DFT results

Crystal  Space group  System  Method  Remark  Result  lab value
BeAl2O4  Fd-3m  (311) surface  DFT-r2SCAN  may be polar  surface formation energy 2.00 J/m2  -
titanium cobalt zinc antimonide TiCoZnSb₂  Pm, No. 6  -  r2SCAN+rVV10  -  ΔHf -0.38 eV per atom  -
NbMoMnB2  P4/mbm  -  DFT-r2SCAN  -  magnetic moment per atom 0.50 μB/atom  -
lanthanum aluminum tungsten nitride La₂AlWN₅  Ima2, No. 46  -  DFT-r2SCAN  -  mass density 7.58 g/cm^3; ΔE vs. competing phases 119 meV atom⁻¹; cohesive energy per atom 6.16 eV per atom  -
copper gallium chromium selenide CuGa₃Cr₈Se₁₆  P-4m2, No. 115  -  PBEsol+DMFT at 600 K with a fixed double counting, paramagnetic  -  band gap of the paramagnetic state from DMFT 0.0 eV; max. local √⟨m_z²⟩ (DMFT) 3.66 μ_B; long-time μ_loc (DMFT) 3.46 μ_B  -
triphosphorus pentanitride  P2₁/c, No. 14  -  DFT-r2SCAN  -  volume 11.3 Å3/atom  P3N5 (Imm2): volume = 9.25 Å³/atom (diffraction)
SrBC₂  C2/m, No. 12  -  DFT-HSE06  -  calculated bandgap 1.40 eV  -
Zr₂SrN₂S₂  R-3m, No. 166  -  DFT-r2SCAN  -  B0 117 GPa  -
Cr₂PoTe₂  C2/c, No. 15  -  DFT-r2SCAN  -  G-modulus 26 GPa; Young modulus 65 GPa  -
Fr-Au compound FrAu  Pm-3m, No. 221  -  DFT-r2SCAN  -  mass density 8.52 g/cm^3; ΔE vs. competing phases 5 meV atom⁻¹  -
Ti2O3(SO4)  I4/mcm  -  r2SCAN+rVV10  -  volume 11.5 Å3/atom  -
calcium aluminum germanide CaAlGe₃  P-3m1, No. 164  -  DFT-r2SCAN  -  mass density 4.21 g/cm^3; ΔE vs. competing phases 18 meV atom⁻¹; cohesive energy per atom 3.85 eV per atom; N(EF) 0.04 per eV per atom  -
Fe-Ni-Pt compound Fe₆NiPt  Fm-3m, No. 225  -  DFT-r2SCAN  -  mass density 9.84 g/cm^3; ΔE vs. competing phases 98 meV atom⁻¹; cohesive energy per atom 4.84 eV per atom; N(EF) 1.01 per eV per atom  -
Y3Rh2Sb3  I4/mmm  (001) surface  DFT-r2SCAN  -  surface formation energy 0.62 J/m2  -
K3Rh2  P-1  -  DFT-r2SCAN  -  ΔHf 0.09 eV per atom  -
lead indium titanium sulfide PbInTiS₄  Pnma, No. 62  -  DFT-r2SCAN  the magnetic order is undecided  magnetic moment per atom 0.14 μB/atom  -
Fe32AsSe8S23  Cm  -  DFT-r2SCAN  -  maximum on-site magnetic moment 3.06 μ_B; saturation magnetic polarisation Js 0.00 T; unsigned degree of spin polarisation at EF 3 %  -
yttrium aluminum boride YAlB₄  Cmmm, No. 65  (221) facet  DFT-r2SCAN  -  E_vac − EF 3.93 eV  -
iron aluminum germanide FeAlGe₂  R-3m, No. 166  -  DFT-r2SCAN  -  maximum on-site magnetic moment 1.78 μ_B; saturation magnetic polarisation Js 0.00 T; unsigned degree of spin polarisation at EF 0.00 %; magnetic energy difference ΔE = E_other − EFM (lowest-energy other order) -74 meV per magnetic atom  -
Fr₆Te₂S  P-62m, No. 189  -  r2SCAN+rVV10  -  calculated bandgap 1.52 eV  -
Zr2AsF2  P-3m1  -  r2SCAN+rVV10  -  mass density 6.16 g/cm^3; cohesive energy per atom 5.69 eV per atom; N(EF) 0.275 per eV per atom  -
copper germanate  Pnma, No. 62  -  r2SCAN+U+rVV10  -  B0 116 GPa  CuGeO3 (Pmma): bulk modulus = 40 GPa
ScZr3Fe3RuSn4  Pm  -  DFT-r2SCAN  -  B0 105 GPa  -
YTi4Mn2  I4/mmm  (001) surface  DFT-r2SCAN  -  surface formation energy 1.33 J/m2  -
Cs₂IF  P4/nmm, No. 129  -  DFT-r2SCAN  -  volume 42.4 Å3/atom  -
copper nickel chloride Cu₂NiCl₆  C2/m, No. 12  -  r2SCAN+U  -  stabilisation energy of spiral magnetic order with respect to the lowest-energy collinear order 1.6 meV per magnetic atom; turn angle per unit length of the magnetic spiral 168 ° per nm; spin-spiral period 21 Å; angle away from parallel or antiparallel alignment for the spiral's nearest rotating spins 56 °  -
cobalt platinum gallium telluride CoPtGa₂Te₆  P2₁/m, No. 11  -  r2SCAN+rVV10  -  volume 27.3 Å3/atom  -
scandium molybdenum rhenium carbide ScMo₂Re₂C₄  P-3m1, No. 164  (01-13) facet  DFT-r2SCAN  -  E_vac − EF 3.97 eV  -
rock-salt barium sulphide  Fm-3m, No. 225  -  r2SCAN+rVV10  -  mass density 4.31 g/cm^3; ΔE vs. competing phases -327 meV atom⁻¹; cohesive energy per atom 5.10 eV per atom  density = 4.25 g/cm³ (given as specific gravity), cohesive energy = 217.6 kcal/mol, or 4.718 eV per atom (experimental atomization energy per formula unit)
copper cobalt chromium telluride CuCoCr₂Te₆  P3m1, No. 156  -  DFT-r2SCAN  the magnetic order is undecided  magnetic moment per atom 0.55 μB/atom  -
GeSiSe₄  Aea2, No. 41  -  r2SCAN+rVV10  -  volume 26.9 Å3/atom  -
CsMoO3F  P-421m  -  DFT-PBEsol  -  magnetic moment per atom 0.00 μB/atom  -